Simulation summary

r2SCAN shifted to the HSE06 gap run on SrB2O4 (P21/c) finished: refractive index n for 589 nm light polarised normal to (001) = 1.68, refractive index along the b axis at 589 nm = 1.69, refractive index for 589 nm light polarised parallel to the a-axis = 1.70; vs experimental value: SrB2O4 (Pbcn): refractive index = 1.65 (powder, at 589 nm, middle principal value, grain immersion)
r2SCAN+rVV10 shifted to the HSE06 gap run on Np2O3Cl4 (P-1) finished: RI at 589 nm (17° from the c axis) = 2.34, refractive index at 589 nm for light polarized at 29° to a = 2.37, refractive index n at 23° from [010] (λ = 589 nm) = 2.44
r2SCAN shifted to the HSE06 gap run on CsK2PdF5 (P4/mbm) finished: n(E ⊥ c) at 589 nm = 1.55, n (E ∥ c, λ = 589 nm) = 1.57
r2SCAN+U shifted to the HSE06 gap run on Na2VF6 (C2/m) finished: refractive index at 589 nm for light polarized at 43° to a = 1.51, RI at 589 nm (43° from the c axis) = 1.53, refractive index along the b axis at 589 nm = 1.53
r2SCAN shifted to the HSE06 gap run on Li2YNpO6 (R-3) finished: n(E ⊥ c) at 589 nm = 2.17, n (E ∥ c, λ = 589 nm) = 2.12
r2SCAN shifted to the HSE06 gap run on Li2MgHfS4 (I-4m2) finished: n(E ⊥ c) at 589 nm = 2.72, n (E ∥ c, λ = 589 nm) = 2.69
r2SCAN shifted to the HSE06 gap run on AgHf2(PO4)3 (R-3c) finished: n(E ⊥ c) at 589 nm = 1.68, n (E ∥ c, λ = 589 nm) = 1.71
r2SCAN+rVV10 shifted to the HSE06 gap run on RbZnSb (P-6m2) finished: n(E ⊥ c) at 589 nm = 3.65, n (E ∥ c, λ = 589 nm) = 2.40